DFT results

When As2STe2 (space group Cm) is calculated with r2SCAN+D3(BJ), the crystal density is 5.395 g/cc, the average nearest-neighbour interatomic distance is 2.517 Å, the lattice parameter a is 13.94 Å, the unit-cell parameter b is 3.874 Å, the c-axis length is 10.01 Å and the ∠(a, c) of the conventional cell is 95.62 deg.

We ran r2SCAN0 on Ba2CoSi2O7 (space group P-42_1m) (ferromagnetic) and found that its highest spin moment of any atom is 2.744 μB.

When ordered Ge0.3Si0.7 (space group Cm) (uniaxially strained by +1.2% along [100]) is calculated with PBE, the longest Si bond length in the first coordination shell is 2.449 Å and the mean strain normal to the load axis is -0.214 %.

We ran HSE06 on Ba2TiSnO6 (space group Amm2) (uniaxially strained by +0.8% along [100]) and found that its calculated minimum vertical band gap is 4.122 eV.

We ran MACE-MPA-0 (machine-learned potential) on B6NP2As3 (space group P3m1) (remark: without LO-TO splitting) and found that its top zone-centre optical mode is 832 cm-1.

We ran PBEsol on PdNi (space group P-6m2) and found that its total magnetic moment per atom is 0.53 μB per atom.

We ran PET-OMat-S (machine-learned potential) on ScF3 (space group Pm-3m) and found that its cell volume per atom is 16.8 Å³/atom. In the lab, it shows a volume of 16.15 Å³/atom (300 K, diffraction).

When MgCu2VO4 (space group P-6m2) (ε_biax = -0.5% in the (0001) plane) is calculated with PBE (remark: doubtful), the ε⊥ (normal to the (0001) plane) is 0.638 %.

When klockmannite CuSe (pressure: 6 GPa) is calculated with PBEsol, the DOS near EF (about ±0.4 eV) is 0.301 states/eV per atom.

When CoAg (space group P3m1) (ε_biax = -0.5% in the (0001) plane) is calculated with EAM (force field), the cell volume per atom is 14.2 Å³/atom.

We ran PBEsol on WGe2 (space group I4/mmm) (ε_biax = -0.5% in the (100) plane) and found that its cell volume per atom is 14.8 Å³/atom.

When CdGeO3 (space group R-3c) (+2% (0001) biaxial strain, out-of-plane dimension fixed) is calculated with HSE06@PBE, the calculated minimum vertical band gap is 2.235 eV.

When an ultrathin sheet of ZrS2 (uniaxially strained by +1.5% along a shortest lattice vector) is calculated with PET-OMAD-S+D3(BJ) (machine-learned potential), the softest optical mode frequency at q = 0 (negative if unstable) is 154.8 cm-1.

We ran PBEsol on AgAlPt3O8 (space group R3m) (+2% (0001) biaxial strain, out-of-plane dimension fixed) and found that its calculated bandgap energy is 1.02 eV.

When CrPd3Co2O6 (space group C2/m) (+1.5% biaxial strain in the (001) plane) is calculated with PBEsol, the cell volume per atom is 10.6 Å³/atom.

When AlTaO4 (space group P1) (Cm-type order, 62% pairs of dissimilar atoms) is calculated with HSE06 (remark: doubtful: it includes the strain energy of another functional's geometry), the energy relative to the Cmc21 ordering is -83.63 meV per atom.

When FeSbO4 (space group I4_1md) is calculated with PBE+U, the highest spin moment of any atom is 4.300 μB.

When ordered GeS0.5Se0.5 (space group P2_1/m) (uniaxially strained by -0.8% along [100]) is calculated with HSE06@PBE, the calculated bandgap energy is 1.37 eV. Measurements on unstrained GeS0.5Se0.5 (alloy, Pnma) find a band gap of 1.38 eV (polarised absorption and photoreflectance).

We ran PBEsol on NbWAl10 (space group R-3) (uniaxially strained by +2% along [0001]) and found that its DOS near EF (about ±0.4 eV) is 0.237 states/eV per atom, its energy difference ΔE with respect to the unstrained lattice is 4.644 meV per atom and its longitudinal stress in uniaxial tension (+) or compression (−) is 4.698 GPa.

When Ga2AlBN4 (space group Cm) is calculated with PET-OMAD-S (machine-learned potential), the softest optical mode frequency at q = 0 (negative if unstable) is 144.8 cm-1.

We ran PBEsol on MoGeSi (space group I4mm) (ε_biax = -2% in the (001) plane) and found that its cell volume per atom is 13.6 Å³/atom.

When Ga2AlAs3 (space group Imm2) (uniaxially strained by +0.8% along [010]) is calculated with PBE (remark: doubtful), the static k value is 15.8.

We ran rVV10 on AlB3N4 (space group C2/m) (+1% biaxial strain in the (001) plane, other dimensions held) and found that its calculated minimum vertical band gap is 2.863 eV.

We ran r2SCAN on MgZn2O3 (space group P3m1) (ε_biax = +1.5% in the (0001) plane) and found that its cell volume per atom is 12.0 Å³/atom.